Computed values

Crystal & Symmetry & Case & Functional & Remark & Result & lab value \\
\hline
rhombohedral Mo1 S8 Sn3 & R3̄m, no. 166 & under biaxial strain of +1.2% in the (0001) plane & r²SCAN & - & cell volume per atom 23.7 Å^3/atom & - \\
orthorhombic Ni1 Pt1 Si2 & Pmn2₁, no. 31 & (100)-plane biaxial strain: +1.6%, cell clamped out of plane & revPBE & - & D(E) averaged from about 0.2 eV below to about 0.2 eV above E_F 0.322 states/eV per atom & - \\
ReMoO6 & P4/mmm & - & PBE & - & cell volume per atom 13.6 Å^3/atom & - \\
tetragonal Ba1 Nb1 O6 Sr1 Ti1 & P4mm, no. 99 & under biaxial strain of -1.2% in the (001) plane & SevenNet-0 (machine-learned potential) & - & strain energy E_s 3.761 meV/atom; average in-plane stress (tensile positive) -3.864 GPa & - \\
Ga6Al2TeSe7 & P3m1 & +0.5% biaxial strain in the (10-10) plane & LDA & - & average electron effective mass 0.12 m_e & - \\
cubic Nb1 Se4 Tl3 & I4̄3m, no. 217 & - & r2SCANh & - & calculated bandgap energy 2.64 eV & - \\
cadmium(II) fluoride & - & 2D form, +3.2% uniaxial strain along the shortest lattice vector, other dimensions fixed & PBE & - & average nearest-neighbor distance 2.264 Å; out-of-plane distance between the outermost atoms 1.929 Å; shortest F–neighbor distance in the first coordination shell 2.264 Å; distance from F to its farthest first-shell neighbor 2.304 Å & - \\
monoclinic Li1 Na1 Se4 V2 & P2/m, no. 10 & +1.5% uniaxial deformation along [001] & PW91 & - & magnetization M 0.50 μ_B/atom & - \\
orthorhombic tantalum(V) oxide & Pbam, no. 55 & - & PBEsol & - & calculated minimum direct energy gap 2.941 eV & Ta2O5 (Amm2): band gap = 4.0 eV (powder, diffuse reflectance) \\
Li2TaSbO6 & R3 & - & HSE06@PBE & - & calculated bandgap energy 5.13 eV & - \\
tetragonal Ge1 Sc2 Te4 & I4̄m2, no. 119 & at 4 gigapascals & LDA & - & cell volume per atom 25.6 Å^3/atom & - \\
cubic manganese ditelluride & Pa3̄, no. 205 & - & PBEsol & - & formation energy from the elements -0.10 eV per atom & formation enthalpy = -125 kJ/mol, or -0.431 eV per atom (at 298 K, from electromotive forces at 300–450 K) \\
cubic strontium zirconium oxide & Pm3̄m, no. 221 & - & PBE & - & bulk modulus K 153 GPa & SrZrO3 (Pnma): bulk modulus = 157 GPa (powder, quoted from McKnight et al. and Knight and Bull) \\
trigonal Ag5 O6 Pb2 & P3̄1m, no. 162 & -1.2% uniaxial deformation along [0001] & vdW-DF-C09 & - & D(E) averaged from about 0.4 eV below to about 0.4 eV above E_F 0.122 states/eV per atom; strain energy E_s 0.823 meV/atom; uniaxial stress (tension positive) -1.443 GPa & - \\
monoclinic N3 Ti1 Zr2 & C2/m, no. 12 & C2/m-ordered, unlike-pair fraction 50% & PET-OMat-S (machine-learned potential) & - & ΔE relative to the C2/m ordered structure (44% unlike pairs) 3.963 meV/atom & - \\
TiMoS2Se2 & P3m1 & - & PBE+D3(BJ) & doubtful: the average over energy may be far from the value at the Fermi level itself, and can even change the other way & D(E) averaged from about 0.4 eV below to about 0.4 eV above E_F 0.291 states/eV per atom & - \\
trigonal Bi1 Ge1 Sb3 Se7 & P3m1, no. 156 & - & LDA & - & cell volume per atom 25.1 Å^3/atom & - \\
trigonal Bi2 Ca1 Mg2 & P3̄m1, no. 164 & -4.5% uniaxial deformation along [112̄0] & SevenNet-0 (machine-learned potential) & - & strain energy E_s 5.226 meV/atom; uniaxial stress (tension positive) -1.246 GPa & - \\
fluorite-type strontium fluoride & - & under biaxial strain of -2.25% in the (001) plane & LDA & - & calculated bandgap energy 7.03 eV & - \\
GdScTe2 & R-3m & +0.8% uniaxial strain along [1-100] & PBE & doubtful & D(E) averaged from about 0.2 eV below to about 0.2 eV above E_F 1.010 states/eV per atom; near-E_F spin polarization -44.37 % & - \\
Nb2CN & P4/mmm & +4.5% shear strain between [001] and [110] & r2SCAN+rVV10 & - & mean Fermi velocity ⟨v_F⟩ 7.918 10⁵ m/s & - \\
rock-salt scandium mononitride & - & (001)-plane biaxial strain: -3%, cell clamped out of plane & PBE & without LO-TO splitting & maximum zone-center phonon frequency (no LO-TO splitting) 387 cm^-1 & ScN (Fm-3m): highest zone-centre phonon = 340.7 cm⁻¹ (film, spectroscopic ellipsometry) \\
hexagonal Ca1 Mg14 Nb1 & P6̄m2, no. 187 & - & WC & - & D(E) averaged from about 0.4 eV below to about 0.4 eV above E_F 0.607 states/eV per atom & - \\
monoclinic Ag1 Au1 Pt2 & P2/m, no. 10 & under biaxial strain of -1.5% in the (001) plane & PBE & - & D(E) averaged from about 0.2 eV below to about 0.2 eV above E_F 0.481 states/eV per atom; strain energy E_s 7.789 meV/atom; average in-plane stress (tensile positive) -5.293 GPa & - \\